Calculated properties

crystal & symmetry & case & method & remark & result & experimental value \\
\hline
Ba$_{3}$Pd$_{2}$Ge$_{4}$(1 1 0) surface & C2/m, monoclinic & 4.0 Å film & HSE12s & - & theoretical E$_{g}$ (direct) 0.161 eV & - \\
Cu$_{3}$N (copper nitride) & Pm$\bar{3}$m, cubic & substitutional fluorine on the nitrogen site (FN), 1 in 8 & r2SCAN meta-GGA & doubtful: two programs disagree under PBEsol & ΔE$_{sub}$ -1.8 eV & - \\
TiNbZnSn & Pmmm, orthorhombic & substitutional lead on the tin site (PbSn), 1 in 8 & HSE12 & - & D(E) averaged from about 0.4 eV below to about 0.4 eV above E$_{F}$ 0.332 states/eV per atom & - \\
4H-silver & - & substitutional lithium (LiAg) (site 2 of 2), 1 in 36 & r²SCAN+SOC & - & ΔE$_{sub}$ -0.5 eV & - \\
stannite Cu2ZnGeS4 & I-42m & Nb substituting for Ge, 1 in 5 & HSE06 hybrid DFT & - & theoretical largest energy gap near the Fermi level 1.371 eV; theoretical energy gap between occupied and unoccupied states 1.371 eV; M$_{tot}$ per cell 1 μB; max. atomic spin moment m$_{s}$ 0.651 μB & undoped Cu2ZnGeS4 (stannite, I-42m): band gap 2.25 eV (300 K, direct) \\
Pt$_{9}$LiAg$_{2}$ & P$\bar{3}$m1, trigonal & - & MACE-MPA-0 (machine-learned potential) & - & K$_{0}$ 182 GPa & - \\
H$_{2}$Ti$_{6}$O$_{13}$ & C2/m, monoclinic & neutral hydrogen vacancy (VH), 42-atom cell, from the pure elements & SevenNet-l3i5 (machine-learned potential) & - & E$_{f}$ 1.9 eV & - \\
CrSbS$_{3}$ (chromium antimony trisulfide) & Pnma, orthorhombic & substitutional bromine on the sulfur site (BrS) (next to 2 Cr and 1 Sb), 1 in 24 & HSE06 hybrid DFT & doubtful: the moment doesn't fit the electron count, so bands are partly filled on this k-mesh & theoretical largest energy gap near the Fermi level 1.319 eV; theoretical energy gap between occupied and unoccupied states 0.000 eV; M$_{tot}$ per cell 24 μB; max. atomic spin moment m$_{s}$ 3.085 μB & undoped CrSbS3 (Pnma): band gap 0.9 eV (resistivity against temperature) \\
BaCo$_{2}$S$_{3}$ & Cmcm, orthorhombic & - & HSE06 hybrid DFT & doubtful: the run may have ended in a false, metastable or unconverged electronic or spin state & D(E) averaged from about 0.4 eV below to about 0.4 eV above E$_{F}$ 0.028 states/eV per atom; near-E$_{F}$ spin polarization -75.28 % & - \\
Pd2TlSe3 & P-3m1 & Ir substituting for Pd (6-fold site), 1 in 12 & vdW-DF-C09 & doubtful: it includes the strain energy of another functional's geometry & ΔE$_{sub}$ 0.6 eV & - \\
W2SnTe3SSe2 & - & sheet & r2SCAN meta-GGA & doubtful & D(E) averaged from about 0.4 eV below to about 0.4 eV above E$_{F}$ 0.317 states/eV per atom; ΔE$_{mix}$ vs. isostructural 2D W$_{2}$SnS$_{4}$Se$_{2}$ and 2D W$_{2}$SnTe$_{4}$Se$_{2}$ 26.93 meV per atom & - \\
RhInBi(1 1 0) surface & F$\bar{4}$3m, cubic & 20.5 Å film & DFT-LDA & doubtful: it includes the strain energy of another functional's geometry & specific surface energy 0.9 J/m2 & - \\
La$_{3}$ZnO & Imma, orthorhombic & neutral lanthanum vacancy (VLa) (13-fold site), 30-atom cell, from the pure elements & DFT-LDA & doubtful: it includes the strain energy of another functional's geometry & E$_{f}$ 1.8 eV & - \\
NiTe (nickel(II) telluride) & I4/m, tetragonal & (1 0 0)-oriented surface, 4.5 Å film & DFT (PBEsol) & - & E$_{vac}$ − E$_{F}$ 4.5 eV & - \\
Ag$_{5}$Sn & C2/m, monoclinic & - & mTASK & - & D(E) averaged from about 0.4 eV below to about 0.4 eV above E$_{F}$ 0.232 states/eV per atom & - \\
CuAgCdGeTe$_{4}$ & C2, monoclinic & - & DFT (PBEsol) & - & average volume per atom 30 Å³ per atom & - \\